crystal  space group  system  theory  mean atomic volume [Å^3/atom]  experimental value
Pt2NiZr  P4/mmm, tetragonal  -  PBEsol  15  -
In3AlSe6  Pm  -  r2SCAN+rVV10  26  -
Sb2As2Se5I2  C2  -  r2SCAN+rVV10  30  -
Zr2ONCl2  R3m, rhombohedral  -  r2SCAN+rVV10  17  -
KSeCN  Pbcm, orthorhombic  -  r2SCAN+rVV10  22  -
BaTl2O2  R-3m, rhombohedral  -  r2SCANh  23  -
YAg3C6N6  R-3m, rhombohedral  -  r2SCAN  25  -
CdBaAsH  P3m1, trigonal  -  r2SCAN  23  -
Zn5TmLi3  P-3m1, trigonal  -  r2SCAN  16  -
Be4RuNiTi2  P4/mmm, tetragonal  -  PBE  11  -
CuAl2-type RhZr2  -  -  r2SCAN+rVV10  20  -
Cu3S2  Pn-3m  -  r2SCAN  16  -
Re2ThB2C  Immm, orthorhombic  spin-unpolarized  r2SCAN  13  -
SnCaAs  P4/nmm, tetragonal  -  r2SCAN  26  -
Rh2SrBP  I4mm, tetragonal  -  r2SCAN+rVV10  17  -
ordered Mg0.5Cd0.5Zr3Al  Cmmm, orthorhombic  -  r2SCAN  21  -
KNO2  Cm, monoclinic  -  r2SCAN  18  volume 18.41 Å³/atom (diffraction)
ZnCs2Br4  Pnma, orthorhombic  -  r2SCAN+rVV10  37  volume 38.24 Å³/atom (diffraction)
anatase TiO2  I41/amd, tetragonal  -  r2SCAN  11  volume 12.01 Å³/atom (diffraction)
TaO2(ClO2)  P21  -  r2SCAN+rVV10  14  -
YB5C  P4mm, tetragonal  -  PBEsol  9  -
Be4IBrF6  Cm, monoclinic  -  r2SCAN  17  -
ZrI2  R3m, rhombohedral  -  r2SCAN+rVV10  31  ZrI2 (P21/m): volume 31.61 Å³/atom (diffraction)
NbNaSe2  P63/mmc, hexagonal  -  r2SCAN  20  volume 20.10 Å³/atom (diffraction)
Pa3Sb4  I-43d  -  r2SCAN  28  -
Na2MgP  P4/nmm  -  PBEsol  25  -
HfGe2Te4Se  Cmcm, orthorhombic  -  r2SCAN+rVV10  29  -
Os3ReYb2  P63/mmc, hexagonal  -  r2SCAN  18  -
SrMg2N2  P63/mmc  -  r2SCAN+rVV10  14  -
Ge7Sb2Se10  R-3m  -  rev-vdW-DF2  25  -
Rb2SiF6  Fm-3m, cubic  -  r2SCAN  16  -
NaIr2B2  Fddd  -  r2SCAN  14  -